Calculations on SnSi3O6 in R3 with SCAN yield a theoretical E_gap of 1.83 eV.
Calculations on silver lithium rhodium oxide (Ag2Li2RhO4) in C2/m, #12 with GGA-PBEsol yield a theoretical E_gap of 0.00 eV.
Calculations on lanthanum nickel silicide (LaNiSi) in I41md, #109 (with the lattice vectors of SmNiSi) with HISS yield a theoretical E_gap of 0.00 eV. In the lab, unstrained LaNiSi (I41md) shows a band gap of 0 eV (a metal, no gap).
With LDA, we obtain for intermetallic AgGa6Sn in P4/mmm, #123 a theoretical E_gap of 0.00 eV.
Calculations on GeO2 in P21/c, #14 (with the lattice vectors of TiO2) with r²SCAN yield a theoretical E_gap of 1.78 eV. In the lab, unstrained GeO2 (rutile, P42/mnm) shows a band gap of 4.68 eV (10 K, optical absorption).
With TPSSh, we obtain for Au2CdGeS4 in Pmn21, #31 a theoretical E_gap of 1.86 eV.
With B1WC, we obtain for HfZr2S5Te in P1 (P1 order with 44% unlike pairs) a theoretical E_gap of 1.49 eV.
Calculations on magnesium aluminum selenide (MgAl2Se4) in Ima2, #46 (Ima2-ordered) with WC yield a theoretical E_gap of 1.46 eV.